| formula | symmetry | system | method | remark | result | experiment |
|---|---|---|---|---|---|---|
| K2BaMo2O8 | R-3m | neutral vacant O site (Va_O) (2-fold site), periodic cell with 26 atoms | r²SCAN | - | computed width of the largest electronic gap close to E_F 2.422 eV; computed ε(lowest unoccupied) − ε(highest occupied) 1.941 eV | - |
| NaYPO4F | C2/m | substitutional Hf on the Y site (Hf_Y), 1 in every 4 substituted | PBEsol | - | computed width of the largest electronic gap close to E_F 5.423 eV; computed ε(lowest unoccupied) − ε(highest occupied) 0.000 eV | - |
| RaBiO2I | C2/c | substitutional F on the O site (F_O), 1 in every 12 substituted | HSE06 | - | computed width of the largest electronic gap close to E_F 2.240 eV; computed ε(lowest unoccupied) − ε(highest occupied) 1.482 eV; total spin moment per cell 1 μ_B; maximum spin magnetic moment on a single atom 0.138 μ_B | - |
| Al5NP4 | I-4 | neutral Al vacancy (next to 1 N), 30-atom cell | M05-2X | - | computed width of the largest electronic gap close to E_F 2.977 eV; computed ε(lowest unoccupied) − ε(highest occupied) 2.977 eV; total spin moment per cell 1 μ_B; maximum spin magnetic moment on a single atom 0.276 μ_B | - |
| Al4C2SSe | I-4 | substitutional Cl on the Se site (Cl_Se), 1 in every 8 substituted | r²SCAN | - | computed width of the largest electronic gap close to E_F 1.837 eV; computed ε(lowest unoccupied) − ε(highest occupied) 0.000 eV | - |
| Au2ZnAt4 | P-42m | Hg substituting for Au, 1 in 8 | AK13 | doubtful | computed width of the largest electronic gap close to E_F 0.722 eV | - |
| BaIn2O4 | I41/amd | substitutional N on the O site (N_O), 1 in every 16 substituted | mBEEF | - | computed width of the largest electronic gap close to E_F 1.357 eV; computed ε(lowest unoccupied) − ε(highest occupied) 1.357 eV | undoped BaIn2O4 (monoclinic, P21/c): band gap = 2.8 eV (powder, diffuse reflectance) |
| MgCdZn2Se4 | Pmm2 | neutral native Se interstitial (Se_i), periodic cell with 32 atoms | B3LYP | - | computed width of the largest electronic gap close to E_F 2.498 eV; computed ε(lowest unoccupied) − ε(highest occupied) 2.498 eV | - |
| Mg2Cd5HgTe8 | Cm | neutral vacant Te site (Va_Te) (site 4 of 6), periodic cell with 32 atoms | M06-SX | - | computed width of the largest electronic gap close to E_F 1.429 eV; computed ε(lowest unoccupied) − ε(highest occupied) 1.429 eV | - |
| BaCa2P2 | P-3m1 | neutral vacant P site (Va_P), periodic cell with 45 atoms | mBEEF | doubtful | computed width of the largest electronic gap close to E_F 1.006 eV | - |
| HgGa2Se3Te | P1 | substitutional In on the Hg site (In_Hg), 1 in every 5 substituted | HSE06 | - | computed width of the largest electronic gap close to E_F 1.473 eV; computed ε(lowest unoccupied) − ε(highest occupied) 0.000 eV | - |
| SnSi2N4 | Pm | substitutional Sb on the Si site (Sb_Si) (site 3 of 4), 1 in every 8 substituted | HSE06 | doubtful | computed width of the largest electronic gap close to E_F 1.300 eV | - |
| Ge3Si13 | Pmm2 | substitutional Bi on the Ge site (Bi_Ge) (site 3 of 3), Bi doping level: 8.33% | LDA | - | computed width of the largest electronic gap close to E_F 0.271 eV; computed ε(lowest unoccupied) − ε(highest occupied) 0.000 eV | - |
| SnS2 (tin(IV) sulfide) | I41/amd | substitutional Be on the Sn site (Be_Sn), 1 in every 8 substituted | HSE06 | - | computed width of the largest electronic gap close to E_F 1.047 eV; computed ε(lowest unoccupied) − ε(highest occupied) 0.000 eV | undoped SnS2 (CdI2 type, P-3m1): band gap = 2.22 eV (single crystal, 300 K, indirect, allowed transitions, optical absorption) |
| Cu2CdSiS2Te2 | Fmm2 | substitutional Sb on the Te site (Sb_Te), 1 in every 8 substituted | HSE06 | - | computed width of the largest electronic gap close to E_F 0.619 eV; computed ε(lowest unoccupied) − ε(highest occupied) 0.000 eV | - |
| PtCuPS2 | Cmc21 | - | HSE06 | - | computed width of the largest electronic gap close to E_F 0.706 eV; computed ε(lowest unoccupied) − ε(highest occupied) 0.706 eV | - |